First-principles data

With DFT (LDA), we obtain for GeSi$_{11}$ (P3m1, no. 156) a length of lattice vector a of 3.823 angstrom and a lattice constant c of 18.95 angstrom.
With DFT-PBE, we obtain for Sc$_3$InN$_4$ (P4/mmm, no. 123) (-2.4% biaxial strain in the (001) plane) a length of lattice vector a of 4.462 angstrom and a lattice constant c of 4.652 angstrom.
With DFT-r2SCAN, we obtain for substitutional B on the C site (B$_{\mathrm{C}}$) (next to 2 Nb and 4 Ta) in TaNbCN (Pmm2, no. 25) (1 of 8 replaced) a length of lattice vector a of 2.865 angstrom, a unit cell dimension b of 3.011 angstrom, a lattice constant c of 10.40 angstrom, an average distance from the dopant site to its 6 nearest neighbors of 2.267 angstrom and a volume change per atom of 0.726 %.
Calculations on substitutional Mg on the Na site (Mg$_{\mathrm{Na}}$) in NaHF$_2$ (I4/mcm, no. 140) (1 of 8 replaced) with DFT-PBEsol yield a length of lattice vector a of 5.196 angstrom, a lattice constant c of 6.089 angstrom, an average distance from the dopant site to its 8 nearest neighbors of 2.205 angstrom and a volume change per atom of 3.788 %.
As measured, CaCu5 (P6/mmm) has a = 5.082, c = 4.078 Å. With DFT-PBE, we obtain for CaCu5 (P6/mmm) a length of lattice vector a of 5.123 angstrom and a lattice constant c of 4.047 angstrom.
Calculations on Sn substituting for P in Ga5PAs4 (R3m) (1 in 4) with DFT-PBEsol yield a length of lattice vector a of 3.992 angstrom, a lattice constant c of 49.00 angstrom, an average distance from the dopant site to its 4 nearest neighbors of 2.568 angstrom and a volume change per atom of 1.816 %.
With rev-vdW-DF2, we obtain for NbWSe2Te2 (P3m1) a length of lattice vector a of 3.491 angstrom and a lattice constant c of 13.56 angstrom.
Calculations on Ca$_2$Y$_2$CAs$_2$ (P$\bar{6}$m2, no. 187) with DFT-PBEsol yield a length of lattice vector a of 4.161 angstrom and a lattice constant c of 11.76 angstrom.